When PdCuZn [I4mm] (on the lattice of PdAuZn) is calculated with PBEsol, the lowest optical phonon at the zone centre (negative if imaginary) is 113.5 cm⁻¹.
We ran r2SCAN on ZrPdGeSi [Pmn21] (on the lattice of ZrNiGeSi) and found that its electron-phonon coupling constant λ is 0.377 and its electrons' mean free path at 300 K is 6.123 nm.
We ran PET-OMat-S (machine-learned potential) on monoclinic Cu$_2$Ga$_2$Te$_3$S [C2] and found that its lowest optical phonon at the zone centre (negative if imaginary) is 56.40 cm⁻¹.
We ran HSEsol on tetragonal intermetallic YCuTl$_5$ [P4/mmm] and found that its lowest optical phonon at the zone centre (negative if imaginary) is 46.02 cm⁻¹.
We ran r2SCAN on Cu2TlAlS4 [I-42m] and found that its formation energy is -0.66 eV per atom.
We ran r2SCAN on rock-salt CaO [Fm$\bar{3}$m] ([110], [001] shear strain component = +3%) and found that its calculated band gap is 4.13 eV. When unstrained CaO (rocksalt, Fm-3m) is measured, the band gap is 6.9 eV.
We ran PBEsol on rock-salt MgS [Fm-3m] (remark: without LO-TO splitting) and found that its highest zone-center phonon frequency is 243 cm⁻¹. Experimentally, MgS (Fm-3m) has a highest zone-centre phonon of 240 cm⁻¹ (infrared spectroscopy).
We ran LDA on rhombohedral In$_2$B$_2$P$_3$Sb [R3m] and found that its volume is 19.4 Å³ per atom.
When Hg2ZnSeTe2 [I-4m2] is calculated with PET-MAD-S 1.6 (machine-learned potential) (remark: without LO-TO splitting), the highest zone-center phonon frequency is 183 cm⁻¹.
We ran EAM (force field) on tetragonal intermetallic NiAu$_2$ [I4/mmm] and found that its bulk modulus is 154 GPa.
We ran TPSS on cubic Si$_7$Ge [P$\bar{4}$3m] and found that its calculated band gap is 0.46 eV.
We ran r2SCAN+SOC on tetragonal intermetallic Ir$_4$RhAl$_5$ [P4/m] and found that its volume is 13.4 Å³ per atom.